First-principles data

At the PET-OMat-S (machine-learned potential) level, W<sub>3</sub>Mn (R-3m, no. 166) shows an elastic constant C44 of 113.7 GPa, a Poisson's ratio (Hill average) of 0.302, a longitudinal speed of sound in a polycrystal of 5.011 km/s, a transverse speed of sound in a polycrystal of 2.667 km/s and an elastic Debye temperature of 358.5 K. At the DFT (LDA) level, trigonal tellurium (P3<sub>1</sub>21, no. 152) (remark: doubtful) shows an elastic constant C44 of 55.17 GPa, a Poisson's ratio (Hill average) of 0.246, a longitudinal speed of sound in a polycrystal of 3.494 km/s, a transverse speed of sound in a polycrystal of 2.029 km/s and an elastic Debye temperature of 211.6 K. As measured, it has a C44 of 31.8 GPa (single crystal), a Poisson's ratio of 0.33 (hexagonal), a longitudinal speed of sound of 2610 m/s (hexagonal, 293 K), a transverse speed of sound of 1.41 km/s (polycrystal, 98% dense, ultrasonic pulse-echo) and a Debye temperature of 153 K (trigonal). According to DFT-r2SCAN, CsCrS2 (R-3m) has an elastic constant C44 of 32.86 GPa, a largest spin moment on one atom of 2.884 μB, a Poisson's ratio (Hill average) of 0.238, a longitudinal speed of sound in a polycrystal of 4.866 km/s, a transverse speed of sound in a polycrystal of 2.852 km/s and an elastic Debye temperature of 330.4 K. According to DFT-PBE, HfAs (Fm-3m, no. 225) has an elastic constant C44 of 30.65 GPa, a Poisson's ratio (Hill average) of 0.297, a longitudinal speed of sound in a polycrystal of 4.416 km/s, a transverse speed of sound in a polycrystal of 2.373 km/s and an elastic Debye temperature of 291.2 K. At the Stillinger-Weber (force field) level, ordered Cd<sub>0.5</sub>Zn<sub>0.5</sub>S (P3m1, no. 156) shows an elastic constant C44 of 31.85 GPa, a Poisson's ratio (Hill average) of 0.292, a longitudinal speed of sound in a polycrystal of 5.360 km/s, a transverse speed of sound in a polycrystal of 2.907 km/s and an elastic Debye temperature of 343.8 K. According to MACE-MPA-0 (machine-learned potential), ZnCdSn2O6 (R3) has an elastic constant C44 of 17.72 GPa, a Poisson's ratio (Hill average) of 0.374, a longitudinal speed of sound in a polycrystal of 5.127 km/s, a transverse speed of sound in a polycrystal of 2.302 km/s and an elastic Debye temperature of 331.7 K. According to PET-OMat-S (machine-learned potential), MgCd<sub>2</sub>SeTe<sub>2</sub> (P3m1, no. 156) has an elastic constant C44 of 12.14 GPa, a Poisson's ratio (Hill average) of 0.331, a longitudinal speed of sound in a polycrystal of 3.365 km/s, a transverse speed of sound in a polycrystal of 1.691 km/s and an elastic Debye temperature of 175.7 K. According to DFT-PBE, L10 AuPd (P4/mmm, no. 123) has an elastic constant C44 of 64.14 GPa, a Drude plasma energy (mean over directions) of 6.254 eV, a Drude plasma energy (in the basal plane) of 6.435 eV, a Drude plasma energy (along c) of 5.876 eV, a resistivity times mean free path, ρλ (mean over directions) of 9.728 10⁻¹⁶ Ω m² and a resistivity times mean free path, ρλ (in the basal plane) of 8.702 10⁻¹⁶ Ω m². According to SevenNet-0 (machine-learned potential), LuTaS<sub>4</sub> (P-4m2, no. 115) has an elastic constant C44 of 14.98 GPa. According to PET-OMat-S (machine-learned potential), MnZn<sub>5</sub>O<sub>6</sub> (P3m1, no. 156) has an elastic constant C44 of 34.17 GPa, a Poisson's ratio (Hill average) of 0.355, a longitudinal speed of sound in a polycrystal of 5.808 km/s, a transverse speed of sound in a polycrystal of 2.752 km/s and an elastic Debye temperature of 394.9 K. According to Stillinger-Weber (force field), Zn2STe (P3m1) has an elastic constant C44 of 26.09 GPa, a Poisson's ratio (Hill average) of 0.341, a longitudinal speed of sound in a polycrystal of 5.371 km/s, a transverse speed of sound in a polycrystal of 2.640 km/s and an elastic Debye temperature of 305.5 K. At the DFT (LDA) level, 2H-gallium antimonide shows an elastic constant C44 of 25.84 GPa, a Poisson's ratio (Hill average) of 0.248, a Vickers hardness (empirical estimate) of 4.896 GPa, a longitudinal speed of sound in a polycrystal of 4.128 km/s, a transverse speed of sound in a polycrystal of 2.391 km/s and an elastic Debye temperature of 260.1 K. Experiment gives GaSb (F-43m) a microindentation hardness of 469 kgf/mm², a longitudinal speed of sound of 4.3 km/s, a transverse speed of sound of 2.52 km/s and a Debye temperature of 269 K (from the low-temperature elastic constants, on a single crystal). Experiment gives GaSb (sphalerite, F-43m) a Poisson's ratio of 0.3. According to non-SCC DFTB (tight binding), 6H-silicon carbide (P6<sub>3</sub>mc, no. 186) (started as P63mc) has an elastic constant C44 of 167.8 GPa. Experiment gives SiC (P63mc) a C44 of 169 GPa (6H, single crystal). At the DFT-PBEsol level, B2 FeTi shows an elastic constant C44 of 75.88 GPa, a Poisson's ratio (Hill average) of 0.293, a longitudinal speed of sound in a polycrystal of 7.035 km/s, a transverse speed of sound in a polycrystal of 3.807 km/s and an elastic Debye temperature of 547.2 K. Experimentally, FeTi (Pm-3m) has a C44 of 74.9 GPa (B2 (CsCl type), ultrasonic resonance and velocity) and a Debye temperature of 529 K (CsCl type, Mossbauer lattice temperature from 78-295 K slope, bare Fe atom mass assumed, 57Fe Mossbauer recoil-free fraction). According to MACE-MPA-0 (machine-learned potential), PbSi<sub>2</sub>N<sub>4</sub> (I-42d, no. 122) has an elastic constant C44 of 82.17 GPa, a Poisson's ratio (Hill average) of 0.327, a longitudinal speed of sound in a polycrystal of 5.879 km/s, a transverse speed of sound in a polycrystal of 2.981 km/s and an elastic Debye temperature of 432.6 K. At the PET-OMAD-S (machine-learned potential) level, zinc germanium nitride (ZnGeN<sub>2</sub>) (R3m, no. 160) shows an elastic constant C44 of 68.29 GPa. At the DFT-r2SCAN level, Mg<sub>4</sub>TiSiO<sub>8</sub> (F-43m, no. 216) shows an elastic constant C44 of 110.0 GPa, a Poisson's ratio (Hill average) of 0.260, a longitudinal speed of sound in a polycrystal of 9.274 km/s, a transverse speed of sound in a polycrystal of 5.279 km/s and an elastic Debye temperature of 812.2 K. According to MACE-MPA-0 (machine-learned potential), InGa4AlN6 (P3m1) has an elastic constant C44 of 70.40 GPa. According to DFT-PBE, In<sub>3</sub>PAs<sub>2</sub> (I-4m2, no. 119) has an elastic constant C44 of 35.19 GPa, a Poisson's ratio (Hill average) of 0.280, a Vickers hardness (empirical estimate) of 4.042 GPa, a longitudinal speed of sound in a polycrystal of 4.143 km/s, a transverse speed of sound in a polycrystal of 2.292 km/s and an elastic Debye temperature of 248.8 K. According to PET-OMat-S+D3(BJ) (machine-learned potential), ordered In<sub>0.2</sub>Ga<sub>0.8</sub>As (I-4, no. 82) has an elastic constant C44 of 44.00 GPa, a Poisson's ratio (Hill average) of 0.272, a Vickers hardness (empirical estimate) of 5.076 GPa, a longitudinal speed of sound in a polycrystal of 4.489 km/s, a transverse speed of sound in a polycrystal of 2.514 km/s and an elastic Debye temperature of 288.9 K. According to optB88-vdW, L12 ScPd3 (Pm-3m) has an elastic constant C44 of 84.87 GPa, a Poisson's ratio (Hill average) of 0.320, a longitudinal speed of sound in a polycrystal of 5.021 km/s, a transverse speed of sound in a polycrystal of 2.582 km/s and an elastic Debye temperature of 341.2 K. According to DFT-PBE, rock-salt ZnTe (Fm-3m) has an elastic constant C44 of 18.62 GPa, a Poisson's ratio (Hill average) of 0.320, a longitudinal speed of sound in a polycrystal of 3.565 km/s, a transverse speed of sound in a polycrystal of 1.836 km/s and an elastic Debye temperature of 211.0 K. In experiments on ZnTe (F-43m), the Poisson's ratio is 0.3 and the longitudinal speed of sound is 3.8 km/s (298 K). In experiments on ZnTe (zincblende, F-43m), the Debye temperature is 223 K (from elastic constants, low-temperature limit). According to DFT-PBEsol, Pd (Fm-3m) has an elastic constant C44 of 77.15 GPa, a Poisson's ratio (Hill average) of 0.381, a longitudinal speed of sound in a polycrystal of 4.767 km/s, a transverse speed of sound in a polycrystal of 2.090 km/s and an elastic Debye temperature of 287.9 K. As measured, it has a C44 of 71.73 GPa (cubic, single crystal, 300 K), a Poisson's ratio of 0.39 (fcc, 298 K, annealed), a longitudinal speed of sound of 4540 m/s (fcc, 293 K), a transverse speed of sound of 1932 m/s (polycrystal, 293 K) and a Debye temperature of 274 K (low-temperature value). According to DFT-PBEsol, body-centered cubic strontium has an elastic constant C44 of 15.20 GPa and a Poisson's ratio (Hill average) of 0.266. Experiment gives Sr (α (A1), Fm-3m) a Poisson's ratio of 0.28 (298 K). At the PET-MAD-S 1.6+D3(BJ) (machine-learned potential) level, WSeTe (P-6m2, no. 187) shows an elastic constant C44 of 9.49 GPa. At the MACE-MPA-0 (machine-learned potential) level, LaNaTi<sub>2</sub>O<sub>6</sub> (P4/mmm, no. 123) shows an elastic constant C44 of 86.46 GPa. At the PET-OMat-S (machine-learned potential) level, Ru<sub>2</sub>CoNiSi<sub>8</sub> (R3m, no. 160) shows an elastic constant C44 of 48.05 GPa. At the PET-MAD-S 1.6 (machine-learned potential) level, ordered Ta<sub>0.25</sub>Nb<sub>0.75</sub>N (P-6m2, no. 187) shows an elastic constant C44 of 179.0 GPa. At the DFT-PBE level, B2 TiRu shows an elastic constant C44 of 87.70 GPa, a Poisson's ratio (Hill average) of 0.283, a longitudinal speed of sound in a polycrystal of 6.523 km/s, a transverse speed of sound in a polycrystal of 3.587 km/s and an elastic Debye temperature of 486.9 K. According to SevenNet-l3i5 (machine-learned potential), TiMoN<sub>2</sub> (P6<sub>3</sub>/mmc, no. 194) has an elastic constant C44 of 56.55 GPa. According to PET-OMAD-S (machine-learned potential), Ge<sub>3</sub>P<sub>4</sub> (P6<sub>3</sub>/m, no. 176) has an elastic constant C44 of 22.70 GPa, a Poisson's ratio (Hill average) of 0.314, a longitudinal speed of sound in a polycrystal of 4.635 km/s, a transverse speed of sound in a polycrystal of 2.412 km/s and an elastic Debye temperature of 283.6 K. At the GFN1-xTB (tight binding) level, GaAl<sub>2</sub>P<sub>3</sub> (I-4m2, no. 119) shows an elastic constant C44 of 48.76 GPa.